Simulation summary

MgO3Zn2 (010) (space group No. 9), 14.5 Å film
functional: hybrid DFT (HSE06)
calculated band gap: 3.3 eV
experiment: MgO3Zn2 (alloy, P63mc): band gap 3.99 eV (film, optical transmission)

C4Mo2SiZr (space group No. 156)
functional: hybrid DFT (HSE06)
calculated band gap: 0.0 eV

Ga2GeTe (space group I-42d), (110) surface, 16.8 Å film
functional: DFT-PBEsol
calculated band gap: 0.5 eV

AgMgSc4Zn2 (11-20) (space group No. 166), 9.6 Å film
functional: DFT (LDA)
calculated band gap: 0.0 eV

Fe10Ga5Sn (space group Immm)
functional: DFT-PBEsol
calculated band gap: 0.0 eV

ilmenite-type CuO3V (space group No. 148)
functional: hybrid DFT (HSE06)
calculated band gap: 1.7 eV

AsCuFr (110) (space group No. 12), 11.9 Å film
functional: hybrid DFT (HSE06)
calculated band gap: 0.4 eV

Fr2ThI6 (space group P-3m1), (10-10) surface, 21.8 Å film
functional: DFT-PBEsol
calculated band gap: 3.1 eV